Calculated properties

* wurtzite ZnTe [P63mc]: DD-r2SCANH with spin-orbit coupling calculated E<sub>gap</sub> 2.3 eV; vs experiment: ZnTe (P63mc): band gap 2.3 eV (nanostructure, micro-photoluminescence of single nanowires at room temperature)
* RbV<sub>5</sub>Se<sub>8</sub> [C2/m, no. 12], (20-1) slab: r2SCAN E<sub>ad</sub> of H using r²SCAN 0.61 eV
* Y<sub>2</sub>Co<sub>3</sub>Si [R-3m, no. 166], (10-11) slab, no spin: PBEsol surface energy γ 1.7 J/m^2
* Ba2LaPaO6 [Fm-3m], (210) surface: r2SCAN surface energy γ 0.7 J/m^2